[HSE06] (1 0 0) NbNiSi2 surface (space group P4/nmm), 5.3 Å thick film: density of states within about 0.2 eV of the Fermi level = 0.427 states/eV per atom, spin polarisation near the Fermi level = 21.81 %, largest spin moment on one atom = 0.623 μB
[HSE06] La2AgGa10 (space group C2/m), V_Ga (q = 0) (site 1 of 4), 26-atom simulation cell (remark: doubtful: the k-mesh, or the interpolation on it, may be too coarse): density of states within about 0.4 eV of the Fermi level = 0.273 states/eV per atom
[PBEsol] ScHf3N4 (space group Pm-3m), V_N (q = 0) (next to 4 Hf and 2 Sc), 32-atom simulation cell: density of states within about 0.4 eV of the Fermi level = 0.302 states/eV per atom
[vdW-DF-cx] (1 1 0) CaPtAl4 surface (space group Cmcm), 4.0 Å thick film (remark: doubtful): density of states within about 0.2 eV of the Fermi level = 0.563 states/eV per atom
[r²SCAN] BaNiSiGe (space group Pm) (remark: doubtful: the reference from which the result counts may be unsound): energy of mixing from BaNiGe2 and BaNiSi2 in the Cmcm structure = 4.750 meV/atom
[r²SCAN] Y3CoNi2 (space group P4/mmm), neutral Co vacancy, 24-atom cell, from the pure elements (remark: doubtful: it includes the strain energy of another functional's geometry): formation energy = 0.59 eV
[MS2] Sr2NiCuAs2 (space group P-6m2), Cu_As (q = 0) (next to 3 Ni), 24-atom simulation cell (remark: doubtful): density of states within about 0.4 eV of the Fermi level = 0.380 states/eV per atom
[MACE-MPA-0 (machine-learned potential)] Pd4AgO8 (space group C2/m): lowest optical phonon at the zone centre (negative if imaginary) = 53.85 cm⁻¹
[HISS] BaCu2Sb2 (space group P4/nmm), (100) surface, 9.3 Å film: density of states within about 0.2 eV of the Fermi level = 0.349 states/eV per atom
[r²SCAN] LaAuGe2 (space group P2_1/m) (remark: doubtful): density of states within about 0.4 eV of the Fermi level = 0.328 states/eV per atom
[OFR2] (1 0 1) Zr2PdZn2 surface (space group P4/mbm), 10.0 Å thick film: work function = 3.59 eV
[HSE06] trirutile nickel antimonate: largest spin moment on one atom = 1.760 μB [measured: ordered moment 1.6 μB (for Ni, 1.5 K, neutron powder diffraction)]
[HSE12] Mg3N2 (space group P63/mmc), (10-10) surface, 9.0 Å film: computed band gap = 1.55 eV [measured: bulk Mg3N2 (anti-bixbyite, Ia-3): band gap 2.8 eV]
[r²SCAN+SOC] (10-10) TiPd2In surface (space group P6_3/mmc), 11.4 Å thick film: density of states within about 0.2 eV of the Fermi level = 0.659 states/eV per atom
[r²SCAN+SOC] (10-10) NbV2 surface (space group P6_3/mmc), 13.1 Å thick film: work function = 4.03 eV
[PBEsol] Ca2Al3Se6 (space group C2/m): transverse speed of sound in a polycrystal = 2.459 km/s, elastic Debye temperature = 288.9 K